Simulation summary

Sr<sub>2</sub>NiCuSb<sub>2</sub> (P-6m2)
functional: PBEsol+DMFT
largest long-lived d-shell local moment in the paramagnetic state: 0.304 μ_B
largest instantaneous d-electron local moment: 0.937 μ_B
m*/m<sub>band</sub>: 1.777

Al<sub>5</sub>C<sub>3</sub>N (P6<sub>3</sub>mc), (0001) plane strained biaxially by +2%
functional: PBEsol
low-frequency dielectric constant: 16.5

CaMn<sub>2</sub>P<sub>2</sub> (P-3m1), +1.5% [0001] uniaxial strain, lateral dimensions fixed
functional: HISS
largest on-site spin moment: 4.578 μ_B
measured: unstrained CaMn2P2 (P-3m1): ordered moment 4.2 μB (single crystal, for Mn, 6 K, single-crystal neutron diffraction)

ZrNi2As2 (I4/mmm)
functional: LDA
electronic DOS in a window of about ±0.2 eV centered on the Fermi energy: 0.547 states/eV per atom

CdAt2 (R-3m), at 1.5 GPa
functional: HSE06+D3
a: 4.297 Å
unit cell dimension c: 20.59 Å
crystallographic density D<sub>x</sub>: 8.055 g cm⁻³
average nearest-neighbour interatomic distance: 3.054 Å
minimum first-shell coordination distance d<sub>min</sub> of Cd: 3.054 Å
longest Cd–X distance (X = first-shell neighbor): 3.054 Å

Al<sub>2</sub>S<sub>2</sub>Te (I4<sub>1</sub>md), at the lattice parameters of Ga<sub>2</sub>S<sub>2</sub>Te
functional: r²SCAN
mean Al-site bond distance (CN = 4): 2.369 Å

CdHg<sub>3</sub>Te<sub>4</sub> (I-42m), at 2 GPa
functional: PBEsol
remark: without LO-TO splitting
ω<sub>max</sub>(Γ): 163 cm^-1

Ca<sub>3</sub>AlO (Pm-3m)
functional: HSE06
bulk modulus: 53 GPa

SiP (R3m), at the lattice parameters of GeP
functional: r²SCAN+rVV10
lowest optical phonon frequency at Γ (imaginary shown as negative): 109.9 cm^-1

SrS<sub>4</sub> (C2/c)
functional: OFR2
remark: doubtful: it includes the strain energy of another functional's geometry
E<sub>form</sub>: -0.76 eV/atom

BeZnSeTe (R3m), uniaxial [1-100] strain of +3%
functional: HSE06
theoretical direct gap E<sub>g</sub>,dir: 2.226 eV

B<sub>3</sub>N<sub>2</sub>P (I-4m2), (110) plane strained biaxially by +1.5%
functional: GAM
strain-induced change in total energy: 6.265 meV per atom
average in-plane stress (tensile positive): 9.018 GPa